DFT results

At the PBEsol level, the (100) surface of ε-Cu3Sn (Pmmn) (6.4 Å film) shows a surface energy of 1.1 J/m2.

At the HSE06@PBE level, the (11-20) surface of CdZnS2 (R3m) (4.0 Å film) shows an electron affinity of 3.5 eV.

At the PBE level, beta-TaNO(010) (P2_1/c) (5.1 Å thick film) shows an electron affinity of 2.6 eV.

According to r²SCAN, a 2D sheet of boron nitride (P-6m2) (3-layer stack) has a calculated smallest direct gap of 5.156 eV. Experiment gives BN (hexagonal layered, P63/mmc) a smallest direct gap of 6.36 eV (film, 300 K, photocurrent excitation spectroscopy).

According to PBE0@PBE, a 2D sheet of aluminum oxyfluoride (Pmmn) (3-layer stack) has a calculated smallest direct gap of 8.109 eV.

According to PBE, a (110) slab of gallium bismuthide (with a thickness of about 9 Å) has an ionization potential of 3.8 eV.

According to HSE06@PBE, indium phosphide(110) (22.8 Å thick film) has a calculated smallest direct gap of 1.587 eV. In experiments on bulk InP (sphalerite, F-43m), the band gap is 1.35 eV (at Γ).

According to PBEsol, the (001) surface of rutile HfO2 (P42/mnm) (6.4 Å film) has an electron affinity of 2.3 eV. As measured, HfO2 (phase not stated) has an electron affinity of 2.5 eV.

At the LDA level, the (100) surface of HfVSi (P4/nmm) (3.6 Å film) (remark: doubtful: it includes the strain energy of another functional's geometry) shows a surface energy of 2.8 J/m2.

At the HSE06@PBE level, I substituting for Cl in a sheet of ZrNCl (1 in 8) (remark: doubtful) shows an electron affinity of 4.0 eV.

At the PBEsol level, spinel magnesium indium sulfide shows a density of 4.077 g/cm³, a mean distance to the nearest neighbour of 2.508 Å, a lattice constant a of 10.76 Å and a mean distance from Mg to its 4 nearest neighbours of 2.466 Å. Measurements on it find a density of 4.132 g/cm³ (spinel, X-ray density) and a = 10.687 Å (spinel).

At the rev-vdW-DF2 level, the (100) surface of PtNiSiGe (P21) (10.8 Å film) shows a work function of 5.0 eV.

At the PBE level, thenardite (Na2SO4) (Fddd) shows a mean electronic relative permittivity of 2.227 and a long-wavelength refractive index (mean over directions) of 1.492. Experimentally, it has a refractive index of 1.477 (thenardite, at 589 nm).

At the r²SCAN level, VTaC2(110) (P4/mmm) (6.5 Å thick film) (remark: doubtful: it includes the strain energy of another functional's geometry) shows a surface energy of 1.5 J/m2.

According to PBE+D3(BJ), a 2D sheet of ordered InTe0.5Se0.5 (R3m) (2-layer stack) has an electron effective mass of 0.14 m_e.

At the PBE level, delta′-dititanium nitride(110) (5.8 Å thick film) shows a density of states within about 0.2 eV of the Fermi level of 0.959 states/eV per atom.

According to PBE, ordered PdSi0.5Ge0.5(001) (P2_1) (16.1 Å thick film) has a mean distance to the nearest neighbour of 2.454 Å, a distance between the film's outermost nuclei of 15.49 Å and a shortest distance between two atoms of 2.355 Å.

According to LDA, a 2D sheet of gallium(II) sulfide (R-3m) (3-layer stack) has an ionization potential of 5.8 eV. Measurements on GaS (P63/mmc) find an ionisation energy of 6.5 eV.

According to SevenNet-l3i5 (machine-learned potential), a neutral Li self-interstitial (Li_i) in lithium chloride (Immm) ((110) biaxial strain ε = +1.6%, 32-atom cell, Cl-rich limit) has a formation energy of 3.6 eV.

At the PET-MAD-S 1.6+D3(BJ) (machine-learned potential) level, InSbSeTe2 (R3m) shows an elastic constant C44 of 6.51 GPa and a Poisson's ratio (Hill average) of 0.406.

According to LDA, a P substitutional on As (PAs) (5-fold site) in HfZrAs3Se (Cmm2) (biaxially strained by +3% in the ordered crystal's own (110) plane, 1 out of 12) has a lattice constant a of 5.185 Å, a lattice constant b of 5.436 Å, a lattice constant c of 8.144 Å, a mean distance from the doped site to its 5 nearest neighbours of 2.801 Å and a change in volume per atom of -0.304 %.

According to PBEsol, Ti3AlN4 (P-43m) has a density of 4.079 g/cm³, a mean distance to the nearest neighbour of 1.935 Å, a lattice constant a of 4.518 Å and a mean distance from Ti to its 4 nearest neighbours of 1.972 Å.

At the HSE06 level, a sheet of BiSb3Te6 (Cm) (3 layers) shows an ionization potential of 4.8 eV.

According to PBE+D3(BJ), ordered W0.5Mo0.5S0.5Se1.5 (P3m1) has a lattice constant a of 3.247 Å and a lattice constant c of 12.58 Å.

At the SevenNet-0 (machine-learned potential) level, Ge2TiSiN4O2 (P1) shows a volume of 14 Å³/atom.

According to PBE, SrLaI4(001) (C2/c) (9.3 Å thick film) has a calculated band gap of 0.0 eV.

According to r²SCAN, Nb5CN4 (I4/m) has a density of states within about 0.4 eV of the Fermi level of 0.388 states/eV per atom.

At the LDA level, EuGe2-type calcium disilicide(11-20) (P-3m1) (7.8 Å thick film) shows a density of states within about 0.2 eV of the Fermi level of 0.383 states/eV per atom.

At the GFN1-xTB (tight binding) level, ordered BeTe0.5Se0.5 (P-4m2) shows an energy of mixing from BeTe and BeSe in the F-43m structure of 44.95 meV/atom.

According to SevenNet-0+D3(BJ) (machine-learned potential), a 2D sheet of HfSSe (P2_1/m) (1-layer slab) has a cleavage energy of 0.4 J/m2.

According to PET-OMAD-S (machine-learned potential), HfSnS4(110) (Imma) (10.4 Å thick film) has a surface energy of 0.5 J/m2.

At the PBE+D3 level, Te substituting for I in CsBa2PI2 (P-6m2) (1 in 8) (remark: doubtful) shows a net spin moment of the cell of 0.013 μB and a largest spin moment on one atom of 0.005 μB.